We ran DFT-r2SCAN on Co incorporated on the Ni sublattice (Co(Ni)) (next to 8 Ni and 4 V) in Ni5V4 [I4/mmm] (1 of 15 replaced) and found that its unit-cell edge length a is 7.860 Å, its unit-cell parameter c is 3.354 Å, its average distance from the dopant site to its 12 nearest neighbors is 2.493 Å and its lattice volume change on a per-atom basis is -0.125 %. We ran DFT-r2SCAN on MoNbCr2N4 [P3m1] and found that its unit-cell edge length a is 2.799 Å and its unit-cell parameter c is 10.88 Å. When orthorhombic antimony trisulfide is calculated with r2SCAN+D3(BJ), the unit-cell edge length a is 11.46 Å, the unit-cell edge length b is 3.836 Å and the unit-cell parameter c is 11.20 Å. Experimentally, Sb2S3 (Pnma) has a = 11.311, b = 3.836, c = 11.227 Å (300 K, powder XRD, on the paper's own axes). We ran DFT-r2SCAN on N substituting for O (site 3 of 3) in BeV2O6 [C2] (4.17% N) and found that its unit-cell edge length a is 9.195 Å, its unit-cell edge length b is 3.676 Å, its unit-cell parameter c is 6.291 Å, its average distance from the dopant site to its 3 nearest neighbors is 1.968 Å and its lattice volume change on a per-atom basis is 0.767 %. We ran DFT-r2SCAN on Pt2Mo5Nb [P-4m2] and found that its unit-cell edge length a is 5.007 Å and its unit-cell parameter c is 5.034 Å. When AgScSe2 [R3m] is calculated with DFT-r2SCAN, the unit-cell edge length a is 3.924 Å and the unit-cell parameter c is 21.40 Å. When ordered In0.75Al0.25As0.875Sb0.125 [P3m1] is calculated with DFT-r2SCAN, the unit-cell edge length a is 4.268 Å and the unit-cell parameter c is 28.23 Å. When Zn incorporated on the Bi sublattice (Zn(Bi)) in Bi2SrO6 [P-31m] (1 of 6 replaced) is calculated with DFT-r2SCAN, the unit-cell edge length a is 5.533 Å, the unit-cell parameter c is 5.334 Å, the average distance from the dopant site to its 6 nearest neighbors is 2.007 Å and the lattice volume change on a per-atom basis is -2.471 %.